Within revPBE, ordered Ge0.5Sn0.5O2 (Cmmm) is found to have a volume of 11 Å³/atom.

Cd4AgAuLi2 (R3m) was studied in DFT-PBEsol, where its volume equals 18 Å³/atom.

Ru2IrAg (C2/m) was studied in SevenNet-l3i5 (machine-learned potential), where its formation energy equals 0.4 eV/atom.

Within PET-OMAD-S (machine-learned potential), V2WNbGe8 (Pmmm) (remark: without LO-TO splitting) is found to have a highest zone-center phonon of 272 cm-1.

InAgK2Cl6 (Fm-3m) was studied in HSE06@PBE, where its calculated smallest direct gap equals 2.226 eV.

Within rSCAN, AlNi2Hf2 (P4/mbm) is found to have a density of states within about 0.2 eV of the Fermi level of 0.605 states/eV per atom.

Within WC, KCsClI (P4/mmm) (at 1 GPa) is found to have an electron effective mass of 0.40 m_e.

ordered In0.5Ga0.5Se0.5Te0.5 (Ima2) was studied in DFT (LDA) (remark: doubtful: it includes the strain energy of another functional's geometry), where its formation energy equals -0.4 eV/atom.

Within DFT-PBE, a sheet of In2SeS (+1.2% uniaxial strain along a shortest lattice vector) (remark: doubtful) is found to have an electron affinity of 4.6 eV.

V3Al3N8 (P-6) was studied in DFT-PBEsol, where its volume equals 12 Å³/atom.

Within MACE-MPA-0+D3(BJ) (machine-learned potential), rhombohedral antimony selenide (R-3m) is found to have a volume of 26 Å³/atom. When Sb2Se3 (Pnma) is measured, the volume is 27.09 Å³/atom (diffraction).

Within DFT-PBE, Mo3TaC4 (Pm-3m) (in the unit cell of TaTi3C4) is found to have a bulk modulus of 354 GPa.

WTi (Cmmm) (-3% (001) biaxial strain, out-of-plane dimension fixed) was studied in WC, where its density of states within about 0.2 eV of the Fermi level equals 1.323 states/eV per atom and its mean Fermi velocity equals 4.313 10⁵ m/s.

Within DFT-PBEsol, ordered W0.5Mo0.5B2 (P-3m1) (P-3m1-type order, 14% pairs of dissimilar atoms) is found to have a volume of 9 Å³/atom.

demicheleite-(I) (bismuth sulfoiodide) (+3% strain along [010], no Poisson relaxation) was studied in PBE+D3(BJ), where its lowest optical phonon at the zone centre (negative if imaginary) equals 24.76 cm⁻¹, its mean electronic relative permittivity equals 10.07 and its long-wavelength refractive index (mean over directions) equals 3.173.

L12 PdAu3 (Pm-3m) was studied in PBE+SOC (remark: doubtful), where its density of states within about 0.2 eV of the Fermi level equals 0.336 states/eV per atom.

Within DFT-HSE06, an isolated sheet of titanium disulfide is found to have an ionization potential of 6.2 eV.

Within PBE0@PBE, ordered Ga0.5Al1.5O3 (R-3) (under uniaxial strain of +1.5% in the [0001] direction) is found to have a calculated smallest direct gap of 7.138 eV. In experiments on Ga0.5Al1.5O3 (alloy, R-3c), the band gap is 7.88 eV (film, XPS energy-loss onset).

Within DFT (LDA), Zn2MgCd3O6 (P31m) (under uniaxial strain of -0.5% in the [11-20] direction) is found to have a calculated smallest direct gap of 0.266 eV.

BiSbSe3 (R3m) was studied in PBE+D3(BJ), where its shear modulus (Hill average) equals 25.32 GPa, its Young's modulus (Hill average) equals 62.88 GPa, its elastic constant C11 equals 89.98 GPa, its elastic constant C12 equals 24.54 GPa, its elastic constant C13 equals 25.69 GPa and its elastic constant C33 equals 48.37 GPa.

ordered In0.6Al0.4Sb (C2) was studied in HSE06@PBE, where its calculated band gap equals 0.9 eV.

Within DFT-PBEsol, MnCrSi2 (Pmn21) is found to have a density of states within about 0.2 eV of the Fermi level of 0.738 states/eV per atom, a spin polarisation near the Fermi level of 67.04 % and a largest spin moment on one atom of 0.991 μB.

ordered InP0.5As0.5 (P-4m2) was studied in PBE+D3, where its volume equals 28 Å³/atom.

Within SCAN, ordered Sn0.5Ge0.5O (P4mm) is found to have a calculated band gap of 0.7 eV.